* orthorhombic SrCuSF [Cmcm]: DD-r²SCANH with spin-orbit coupling excess of the least direct gap over the band gap by DD-r2SCANH 0.00 eV
* cubic Rb2AgFeCl6 [Fm-3m]: PBE0 calculated band gap 3.0 eV
* AlPO4-34 [R-3]: DFT (r2SCAN) volume 23 Å³/atom; vs experiment: AlPO4 (P3121): volume 12.89 Å³/atom (diffraction)
* FeSc2O4 [I41/amd]: r²SCAN+U density 4.10 g/cm³, energy above competing phases 41 meV/atom
* RbMo3Te3 [P63/m]: DFT (r2SCAN) density 6.25 g/cm³, energy above competing phases -77 meV/atom, cohesive energy 4.09 eV/atom
* orthorhombic Li2CaTiO4 [Pmn2_1]: DFT (r2SCAN) net magnetic moment 0.0 μB/atom
* monoclinic CuMnF4 [Pc], double counting: following, kelvin: 600: PBEsol+DMFT at 600 K, paramagnetic paramagnet's gap by DMFT 6.9 eV, paramagnet's largest lasting local moment along one axis by DMFT 4.9 μB, largest instantaneous local moment along one axis by DMFT 4.92 μB
* rhombohedral ordered Ba0.5Sr0.5S [R-3m]: DFT (r2SCAN) calculated least direct gap 2.96 eV
* cubic BeWO4 [F-43m]: DFT (r2SCAN) volume 20 Å³/atom
* full-Heusler Sr2AuBi, no spin: r²SCAN+rVV10 density 7.80 g/cm³, cohesive energy 3.53 eV/atom
* CaCo3Si2 [Imma]: DFT (r2SCAN) volume 14 Å³/atom
* monoclinic SbAs3Se4F6 [P2_1/m]: r²SCAN+D4 volume 22 Å³/atom; vs experiment: volume 22.60 Å³/atom (diffraction)
* monoclinic AgCo2Cl6 [P2_1/m]: r²SCAN+U formation energy -0.9 eV/atom
* cotunnite-type SrH2: HSEsol calculated least direct gap 4.76 eV, density 3.46 g/cm³, energy above competing phases -561 meV/atom; vs experiment: density 3.27 g/cm³ (distorted PbCl2 type)
* orthorhombic Ca2Tb3GeSi2 [Cmcm]: DFT (r2SCAN) formation energy -0.7 eV/atom
* K6Ni5Mn6O23 [P-1]: r²SCAN+U formation energy -1.6 eV/atom